{"formula": "SrGa2S4", "sg": "No. 70", "xc": "LDA", "remark": "of the electrons alone, at long wavelengths", "index of refraction": 2.39, "birefringence magnitude": 0.257}
{"formula": "zinc-blende BP", "xc": "AM05", "longitudinal wave velocity vl [km/s]": 11.3, "shear wave velocity [km/s]": 7.39, "Debye temperature θD [K]": 1064, "experimental value": "Debye temperature 985 K"}
{"formula": "SrMg3SiN4", "sg": "No. 88", "xc": "optB86b-vdW", "E_f [eV atom⁻¹]": -1.15}
{"formula": "h-HoMnO3", "xc": "HSEsol", "remark": "4f levels left out", "theoretical minimum direct band gap [eV]": 2.64, "experimental value": "optical gap 1.35 eV (powder, absorption edge)"}
{"formula": "xenotime TbPO4", "xc": "B3LYP", "C33 [GPa]": 366, "C44 [GPa]": 71.3, "C66 [GPa]": 18.3}
{"formula": "orthorhombic Sb2Se3", "sg": "Pnma", "case": "on the r2SCAN+rVV10 structure", "xc": "HSE06", "theoretical minimum direct band gap [eV]": 1.44, "experimental value": "smallest direct gap 1.17 eV (orthorhombic, 298 K)"}
{"formula": "rutile CrO2", "xc": "vdW-DF-cx", "longitudinal wave velocity vl [km/s]": 9.01, "shear wave velocity [km/s]": 4.80, "Debye temperature θD [K]": 741}
{"formula": "MgAgAs-type ErPdSb", "xc": "r2SCAN0", "modulus of elasticity in shear (isotropic) [GPa]": 54.5, "tensile modulus (isotropic) [GPa]": 139, "Poisson coefficient ν in the isotropic approximation": 0.278, "C11 [GPa]": 168, "C12 [GPa]": 73.3, "C13 [GPa]": 73.3, "experimental value": "Young's modulus 123 GPa (half-Heusler, polycrystal, spark plasma sintered, PEM)"}
{"formula": "Ni3Sn4", "sg": "No. 12", "xc": "r2SCAN+D4", "B0 [GPa]": 116}
{"formula": "C15 YFe2", "sg": "Fd-3m", "xc": "PBEsol", "lattice constant a [angstrom]": 7.120, "experimental value": "a = 7.363 Å"}
{"formula": "Ga2Sn2S5", "sg": "No. 33", "xc": "r²SCAN", "V/N [Å^3/atom]": 24.2, "experimental value": "volume 23.33 Å³/atom (diffraction)"}
{"formula": "Ti3AlC2", "sg": "No. 194", "xc": "PBE", "remark": "without LO-TO splitting", "highest-frequency Γ mode without LO–TO splitting [cm-1]": 654, "experimental value": "highest zone-centre phonon 663 cm⁻¹ (by Raman scattering)"}
{"formula": "skutterudite LaRu4P12", "xc": "revPBE+D3", "V/N [Å^3/atom]": 14.9}
{"formula": "rock-salt ZrN", "sg": "Fm-3m", "xc": "PET-MAD (a learned potential that was trained on r2SCAN), at its own relaxed structure and not DFT's", "E_f [eV atom⁻¹]": -1.95, "experimental value": "formation enthalpy -365.5 kJ/mol, or -1.894 eV/atom (298 K)"}
{"formula": "LiClO4", "sg": "No. 62", "xc": "optB86b-vdW", "theoretical minimum direct band gap [eV]": 5.92}
{"formula": "tetragonal SrMoO4", "xc": "r2SCANh", "Debye temperature θD [K]": 380, "experimental value": "Debye temperature 373 K (calorimetric, relaxation calorimetry)"}
{"formula": "cubic Laves phase ZrCr2", "xc": "LAK", "Cr spin magnetic moment ms [Bohr magnetons]": 3.09}
{"formula": "RbBiGeS4", "sg": "No. 14", "xc": "BLYP", "remark": "it relaxed far from the starting structure", "V/N [Å^3/atom]": 34.6, "experimental value": "volume 27.41 Å³/atom (153 K, diffraction)"}
{"formula": "vuorelainenite (MnV2O4)", "xc": "r2SCAN+rVV10", "C33 [GPa]": 219, "C44 [GPa]": 64.3, "C66 [GPa]": 64.3}
{"formula": "Ca2Mg5Si8O22(OH)2", "sg": "C2/m", "xc": "B3LYP", "V/N [Å^3/atom]": 11.4, "experimental value": "volume 11.03 Å³/atom (diffraction)"}
{"formula": "LiMnPO4", "sg": "No. 62", "case": "structure from r2SCAN with a Hubbard U correction", "xc": "HSE06", "remark": "on the structure from r²SCAN+U, of the electrons alone, at long wavelengths", "index of refraction": 1.67, "birefringence magnitude": 0.0142, "experimental value": "refractive index 1.669 (lithiophilite, olivine type, at 589 nm, least principal value, natural mineral), size of the birefringence 0.014 (lithiophilite, at 589 nm, approximate maximum birefringence)"}
{"formula": "zircon-type DyVO4", "xc": "PBEsol, at 300 K with vibrations, on the crystal relaxed again in that", "V/N [Å^3/atom]": 13.2, "experimental value": "volume 13.42 Å³/atom (diffraction)"}
{"formula": "EuO", "sg": "No. 225", "xc": "r2SCAN, Reuss's bound at 300 K", "B0 [GPa]": 99, "experimental value": "bulk modulus 110 GPa"}
{"formula": "Cs3As", "sg": "No. 185", "xc": "r²SCAN", "E_f [eV atom⁻¹]": -0.42}